Simulation summary

Calculations on WSSe in P3m1 ((0001) biaxial strain, ε = +0.75%) with HSE06+D3 yield a calculated smallest direct gap of 1.077 eV, a hole mass (harmonic mean over directions) of 0.774 m_e, an energy relative to the unstrained cell of 1.772 meV/atom and a mean in-plane stress, positive in tension of 2.066 GPa. Experimentally, WSSe (alloy, P63/mmc) has an optical gap of 1.77 eV (1 layer, micro-photoluminescence peak).

With HSE06, we obtain for AuCuBa₄Sb₂ in P4/mmm (in the Ba₄CuAuAs₂ lattice) a calculated smallest direct gap of 0.923 eV and a hole mass (harmonic mean over directions) of 0.129 m_e.

Calculations on Rh₄Sb₄SeS₃ in R3 ((0001) biaxial strain, ε = +1.5%) with SCAN0 yield a calculated smallest direct gap of 2.684 eV.

With M06, we obtain for AlBiPAs in Cm a calculated smallest direct gap of 1.711 eV.

Calculations on YMgNO in Pca2₁ with HSE06 yield a calculated smallest direct gap of 1.855 eV.

Calculations on Sr3SiSe in Imma with PBE0 yield a calculated smallest direct gap of 1.569 eV.

With B3LYP, we obtain for Cd₅PbSe₄Te₂ in P3m1 a calculated smallest direct gap of 1.374 eV.

With optB88-vdW, we obtain for 6H-silicon carbide in P6₃mc ([11̄00], [112̄0] shear strain component = +0.75%) a calculated smallest direct gap of 3.254 eV. In the lab, unstrained SiC (cubic, F-43m) shows a smallest direct gap of 6.0 eV (300 K).

With HSE06, we obtain for a sheet of Ge2Bi2S5 (on the lattice of Ge2Bi2Se5) a calculated smallest direct gap of 1.262 eV and a hole mass (harmonic mean over directions) of 1.016 m_e.

With optB88-vdW, we obtain for C7H5NO5 in P-1 (+1.6% biaxial strain in the (100) plane) a calculated smallest direct gap of 2.595 eV.

Calculations on Zn₅Cd₃Te₈ in R3m (at 6 GPa) with HSE06 yield a calculated smallest direct gap of 2.000 eV.

With HSE06@PBE, we obtain for Sn₄LiNaCl₁₀ in I422 (at 2 GPa) a calculated smallest direct gap of 3.614 eV.

Calculations on C2H5N3O3 in Cc (at 4 GPa) with HSE06+D3(BJ) yield a calculated smallest direct gap of 4.582 eV.

Calculations on Pb₂ZnMg₃S₄Se₂ in P1 ((001) biaxial strain, ε = +0.75%) with HSE06 yield a calculated smallest direct gap of 2.796 eV, an energy relative to the unstrained cell of 0.438 meV/atom and a mean in-plane stress, positive in tension of 0.383 GPa.

With PBEsol+D3(BJ), we obtain for C10H5ClO3 in P-1 a calculated smallest direct gap of 2.171 eV.

Calculations on C₂H₆Cd in P2₁/c (at 4 GPa) with optPBE-vdW yield a calculated smallest direct gap of 3.824 eV.

Calculations on PbSr₃H₂ in Cmcm with HSE06 yield a calculated smallest direct gap of 0.504 eV, a hole mass (harmonic mean over directions) of 0.428 m_e, a shear modulus (Hill average) of 19.33 GPa, a Young's modulus (Hill average) of 47.08 GPa, a Poisson's ratio (Hill average) of 0.218 and a longitudinal speed of sound in a polycrystal of 3.363 km/s.

With DSH, we obtain for C₁₀H₆S₂ in P1̄ a calculated smallest direct gap of 4.561 eV.

Calculations on MgHgS2 in P3m1 with LDA yield a calculated smallest direct gap of 0.891 eV.

With SCAN, we obtain for AlSiSb in P3m1 ((112̄0) biaxial strain, ε = -1.5%) a calculated smallest direct gap of 0.232 eV.

Calculations on PbSr₂O₂S₂ in C2/m with HSE06 yield a calculated smallest direct gap of 2.381 eV.

Calculations on RuTiBr₆ in P3̄1m (biaxially strained by +1% in the (0001) plane, cell otherwise fixed) with HSE06 yield a calculated smallest direct gap of 1.581 eV.

Calculations on ZrHfPb₂O₆ in Fm3̄m with GW (G₀W₀@HSE06) yield a calculated smallest direct gap of 3.115 eV.

With HSE06, we obtain for NaNCO in R3m ((0001) biaxial strain, ε = +2.4%) a calculated smallest direct gap of 6.013 eV.

Calculations on HfSrP₂O₈ in P3̄m1 with DD-RSH-CAM yield a calculated smallest direct gap of 8.414 eV.

Calculations on PPbF₇ in P1̄ with rVV10 yield a calculated smallest direct gap of 5.291 eV.

With HSE06, we obtain for WMoO6 in R3m (-0.5% biaxial strain in the (0001) plane) a calculated smallest direct gap of 3.359 eV, an energy relative to the unstrained cell of 0.627 meV/atom and a mean in-plane stress, positive in tension of -1.217 GPa.

Calculations on orthorhombic barium indate with r²SCANh yield a calculated smallest direct gap of 2.088 eV and a median energy of the optical transitions of 9.103 eV. When it is measured, the optical gap is 2.94 eV (at an unstated temperature, by diffuse reflectance spectroscopy, on a polycrystal).

With DD-RSH-CAM, we obtain for Al₃In₂Sc₂N₇ in Cm (-2.4% [010] uniaxial strain) a calculated smallest direct gap of 3.916 eV.

Calculations on YIn5AlN7 in R3m (+2% biaxial strain in the (0001) plane, other dimensions held) with GW (G₀W₀@PBEsol) yield a calculated smallest direct gap of 0.909 eV.

Calculations on C₆H₂B₂Cl₂O₄ in P1̄ with DD-r²SCANH yield a calculated smallest direct gap of 6.243 eV.

With DD-r²SCANH, we obtain for In₄SrBaO₈ in P3̄1m a calculated smallest direct gap of 3.700 eV.